Simulation summary

- Ca2Ge in P63/mmc, at 8 GPa: DFT-PBEsol calculated energy gap 0.00 eV
- Cu2BaSe2 in #139: GW (G0W0 from PBE) (remark: doubtful: the step to a band edge, which was taken from another method's bands, may not hold here) calculated energy gap 0.70 eV; vs lab value: Cu2BaSe2 (Pnma): band gap = 1.63 eV (diffuse reflectance)
- RbBr2Cl in #123: DFT-HSE06 calculated energy gap 2.77 eV
- ordered Sn0.5Ge0.5O2 in #119: DFT-HSE06 calculated energy gap 2.67 eV
- Ti3Hf4N7 in #166: DFT-r2SCAN calculated energy gap 0.00 eV
- AlYSc2O6 in #146: r²SCANh calculated energy gap 6.02 eV
- delafossite CuInO2 in R-3m, -0.5% biaxial strain in the (10-10) plane: DFT-PBEsol calculated energy gap 0.40 eV
- SnSSe in #8, Cm chemical order, 50% hetero-pairs: PBE+D3(BJ) calculated energy gap 0.72 eV; vs lab value: SnSSe (alloy, P-3m1): band gap = 1.59 eV (nanostructure, diffuse reflectance)
- PZO in #99: HSE06@PBE calculated energy gap 3.17 eV
- NaSb2NbO6 in #99, at p = 4 GPa: r²SCAN+rVV10 calculated energy gap 0.80 eV
- TaLaPb2O6 in #12: DFT-PBE calculated energy gap 1.88 eV
- Sn2Ag3Cu3 in #99, (001) biaxial strain, ε = -4.5%: PBE+D3(BJ) calculated energy gap 0.00 eV
- YTaO4 in P21, +2% biaxial strain in the (001) plane: revPBE calculated energy gap 3.07 eV; vs lab value: unstrained YTaO4 (phase not stated): optical gap = 5.1 eV (absorbance spectrum)
- ordered Sn0.25Ge0.25Si0.5O2 in #143: DFT-r2SCAN calculated energy gap 4.12 eV
- ScGaO3 in #156: GW (G0W0 from PBE) calculated energy gap 3.21 eV
- ordered In0.5Sc0.5N in #156, ε_biax = +2% in the (0001) plane, all other strains zero: DFT-PBEsol calculated energy gap 1.25 eV
- Ti2LaKO6 in #38: DFT-PBE calculated energy gap 2.11 eV
- zinc-blende gallium(III) nitride in #216: HSE06@PBE calculated energy gap 2.74 eV; vs lab value: band gap = 3.3 eV (zincblende, 0 K)
- SnSi11 in P-4m2, +3% biaxial strain in the (001) plane: DFT-HSE06 calculated energy gap 0.52 eV
- AlMo in #65: DFT (LDA) calculated energy gap 0.00 eV
- Sr2NCl in R-3m: optB88-vdW calculated energy gap 1.94 eV
- B2 WMo in Pm-3m, -3% uniaxial strain along [111]: DFT-PBE calculated energy gap 0.00 eV
- C40 tantalum disilicide in #181, uniaxially strained by +1.5% along [1-100]: DFT-r2SCAN calculated energy gap 0.00 eV; vs lab value: unstrained TaSi2 (P6422): band gap = 0 eV (a metal, no gap)
- Sn2SrPbO6 in #123: DFT-PBEsol calculated energy gap 0.95 eV